Computed values

Calculations on Ta2V3CN4 [No. 8] with PET-MAD-S 1.6 (machine-learned potential) yield a bulk modulus of 298 GPa. With DFT-PBE, we obtain for Ta4InAlC2 [P-6m2] a density of 12.22 g/cm³, a mean distance to the nearest neighbour of 2.377 Å, a lattice constant a of 3.130 Å, a lattice constant c of 14.25 Å and a mean distance from the Ta site to its 3 nearest neighbours of 2.188 Å. With PET-OMat-S+D3(BJ) (machine-learned potential), we obtain for Na2CoGaO4 [No. 12] (under uniaxial strain of +2.4% in the [010] direction, other dimensions fixed) (remark: without LO-TO splitting) a highest zone-center phonon of 549 cm⁻¹. With EAM (force field), we obtain for AgCuAl6 [No. 123] a bulk modulus of 104 GPa. Calculations on delafossite AgAlO2 [R-3m] with PBE+D3 yield a volume of 11.1 Å³ per atom. In the lab, AgAlO2 (P63/mmc) shows a volume of 11.09 Å³/atom (diffraction). With DFT-PBE, we obtain for cubic ZrN a density of states within about 0.2 eV of the Fermi level of 0.341 states/eV per atom and a mean Fermi velocity of 9.992 10⁵ m/s. With DFT-r2SCAN, we obtain for Ru4GeSi3 [R3] (remark: doubtful: it includes the strain energy of another functional's geometry) a formation energy of -0.54 eV per atom. Calculations on InAu3O2 [No. 51] with PBEsol+D3(BJ) (remark: doubtful: it includes the strain energy of another functional's geometry) yield a formation energy of 0.01 eV per atom. Calculations on Ni4Si3Ge [No. 6] with MACE-MPA-0 (machine-learned potential) yield a volume of 12.5 Å³ per atom. Calculations on Na2AgSn [No. 194] (at the lattice parameters of Na2MgSn) with DFT-PBE yield a density of states within about 0.2 eV of the Fermi level of 0.662 states/eV per atom. With WC, we obtain for HfTiO4 [No. 11] a calculated band gap of 2.83 eV. Experimentally, HfTiO4 (orthorhombic, Pbcn) has an optical gap of 3.42 eV (nanostructure, nanocrystalline sputtered film, allowed indirect transition, optical transmission). With r2SCAN+D3(BJ), we obtain for Sn3Se2S4 [No. 2] a calculated band gap of 1.38 eV. With PET-MAD-S 1.6+D3(BJ) (machine-learned potential), we obtain for MgZnSi2N4 [No. 7] (-1% isotropic strain within the (001) plane) a volume of 10.2 Å³ per atom. With PBEsol+SOC, we obtain for B2 InY [Pm-3m] (on the lattice of MgY) a density of states within about 0.2 eV of the Fermi level of 0.599 states/eV per atom and a mean Fermi velocity of 4.523 10⁵ m/s. Calculations on rosiaite (PbSb2O6) with r2SCAN+rVV10+SOC yield a hole mass (harmonic mean over directions) of 0.669 m_e. With DFT-PBE, we obtain for Y4CdAs4S [R3m] (+1% uniaxial strain along [0001]) a lattice constant a of 4.499 Å, a lattice constant c of 55.83 Å, a density of 4.071 g/cm³, a mean distance to the nearest neighbour of 2.720 Å, a shortest distance from Cd to its first shell of neighbours of 2.617 Å and a longest distance from Cd to its first shell of neighbours of 2.750 Å.